DFT-r2SCAN gives monoclinic LaNi3CuZn (No. 10) a formation enthalpy of -0.29 eV per atom.
DFT-r2SCAN gives cubic PtGa (No. 198) a formation enthalpy of -0.67 eV per atom. In the lab, PtGa (P213) shows a formation enthalpy of -115 kJ/mol (give or take 0.024, by direct synthesis calorimetry).
DFT-r2SCAN gives cubic TiCuHg2 (No. 225) (no spin) a formation enthalpy of 0.07 eV per atom.
r2SCAN+rVV10 gives tetragonal TlNdTe4 (No. 125) a formation enthalpy of -0.86 eV per atom.